Calculated properties

Crystal, Symmetry, System, observed, Functional, Remark, Result
chromium gallium carbide (Cr2GaC), #166, "point defect V_Cr×, 28-atom supercell", -, r2SCAN, doubtful, mean density of states in a window of roughly ±0.4 eV centred on E_F 0.593 states/eV per atom; DOS spin polarization near E_F 28.28 %; total spin moment per cell 9.83 μ_B; maximum atom-resolved spin moment 1.955 μ_B
W3MoSe2Te6, P3m1, "neutral W interstitial, 36-atom cell", -, rev-vdW-DF2, "doubtful: the cells may differ in a second way, such as a distortion that only some of them made, so their differences needn't come from the stated change", theoretical E_gap (HOMO-LUMO) 0.000 eV
ZnCo2Si(110) slab, #123, 11.4 Å thick film, -, SevenNet-l3i5 (machine-learned potential), -, γ_surf 1.51 J m⁻²
Yb3Co, Pnma, "(100) surface, 14.3 Å film", -, TM, doubtful: it includes the strain energy of another functional's geometry, γ_surf 1.04 J m⁻²
Ti3B2, #127, "point defect V_B×, B-rich limit, 30-atom supercell", -, GAM, -, defect formation enthalpy ΔH_f 3.18 eV
Ir2Ba2BGe2, #12, -, -, PBEsol, -, bulk modulus B_0 63 GPa
Au4Pd3Y(100) slab, #71, 5.9 Å thick film, -, PBEsol, -, γ_surf 1.54 J m⁻²
Pt3Ag5Ta, #44, -, -, LDA, -, mean density of states in a window of roughly ±0.4 eV centred on E_F 0.482 states/eV per atom
Cu2CsCl2I, #11, "point defect I_i×, 24-atom supercell", -, r2SCAN+D3(BJ), -, total spin moment per cell 1 μ_B; maximum atom-resolved spin moment 0.270 μ_B
Cu4AuHf, #216, "point defect Nb_Hf, site fraction 1/4", -, PBEsol, -, mean density of states in a window of roughly ±0.4 eV centred on E_F 0.443 states/eV per atom
SnNa2Cl4, #65, -, -, PET-OMat-S (machine-learned potential), -, bulk modulus B_0 15 GPa
In2Mg6N(111) slab, #225, 15.3 Å thick film, -, r2SCAN, -, γ_surf 0.64 J m⁻²
Cs2MgPb, Cmcm, "neutral Pb vacancy, 32-atom cell", -, r2SCAN+rVV10, "doubtful: the moment doesn't fit the electron count, so bands are partly filled on this k-mesh", total spin moment per cell 1.653 μ_B; maximum atom-resolved spin moment 0.090 μ_B
Sn2Ge4Te7, #166, "point defect Si_Ge (site 2 of 2), site fraction 1/16", -, r2SCAN+rVV10, -, a 4.178 Å; cell length c 73.98 Å; average of the 3 shortest interatomic distances from the doping site 2.697 Å; change in cell volume per atom -0.488 %
wolframite-type magnesium molybdate, #13, "point defect In_Mo, site fraction 1/4", "MgMoO4 (C2/m): optical gap = 4.97 eV (the energy at which the edge's Urbach tails converge, from 100 to 500 K, by optical absorption, on a single crystal)", TASK, doubtful, theoretical largest spacing between adjacent energy levels near the Fermi level 1.965 eV
AsP, #156, "nanosheet, thickness of 4 layers", -, rVV10, -, energy of cleavage 0.45 J m⁻²
Au3Ag9Pd2Mg2, #38, -, -, r2SCAN, -, V/N 17.0 Å^3/atom
CaGe2O5, #2, "point defect W_Ca, site fraction 1/4", -, r2SCAN+D3(BJ), "doubtful: the moment doesn't fit the electron count, so bands are partly filled on this k-mesh", theoretical largest spacing between adjacent energy levels near the Fermi level 1.985 eV; theoretical E_gap (HOMO-LUMO) 0.000 eV
Al2Ga2Co3, #166, -, -, SevenNet-0 (machine-learned potential), -, formation energy from the elements -0.45 eV/atom
Fe3RuSr4O12, #123, "point defect Ru_Fe× (site 1 of 3), 40-atom supercell", -, r2SCAN, -, mean outward relaxation of the nearest neighbours around the defect 0.036 Å; maximum atomic displacement in the host lattice 0.059 Å
HfRuSi, Pnma, "(100) surface, 6.4 Å film", -, PBEsol, -, electron work function 4.68 eV
Sb2Te5, -, "neutral Sb-on-Te antisite (4-fold site) in a sheet, 35-atom cell", -, LDA, -, electron work function 5.05 eV
In2SrI4, #12, "point defect Se_I (3-fold site), site fraction 1/20", -, BEEF-vdW, -, total spin moment per cell 1.003 μ_B; maximum atom-resolved spin moment 0.241 μ_B
Zn2CdSTe2(100) slab, #119, 4.2 Å thick film, -, HISS, -, theoretical energy band gap 2.78 eV
W11NbTa4, #115, -, -, PET-MAD-S 1.6 (machine-learned potential), -, bulk modulus B_0 204 GPa
InAu2Ag3, #1, -, -, SevenNet-l3i5 (machine-learned potential), -, polycrystalline shear modulus in the Voigt-Reuss-Hill approximation 12.26 GPa; Young's modulus (Voigt–Reuss–Hill average) 35.27 GPa; max. Γ phonon freq. (computed cell) 135.1 1/cm; enthalpy of mixing ΔH_mix from the R32 end members Ag5In and Au5In -39.83 meV atom⁻¹; ν_H 0.438; polycrystalline longitudinal sound velocity 3.009 km/s
YPdAs, P4/nmm, "P substituting for As, 1 in 8", -, LDA, -, mean density of states in a window of roughly ±0.4 eV centred on E_F 0.161 states/eV per atom
Au2Cs3Br(110) slab, #123, 8.9 Å thick film, -, HSE06, -, theoretical energy band gap 2.38 eV
Hf4O, #15, "point defect Ta_Hf (14-fold site), site fraction 1/24", -, HSE06, -, substitution energy 0.81 eV
Ga5AlCu4Sc2, #65, -, -, HSE06, -, formation energy from the elements -0.33 eV/atom
Al5RhTi, #123, "point defect V_Rh×, 28-atom supercell", -, LDA, -, mean density of states in a window of roughly ±0.4 eV centred on E_F 0.449 states/eV per atom
Ge7S2SeTe4, #8, "point defect V_S× (site 1 of 2), 42-atom supercell", -, PBEsol, -, mean outward relaxation of the nearest neighbours around the defect -0.171 Å; maximum atomic displacement in the host lattice 0.573 Å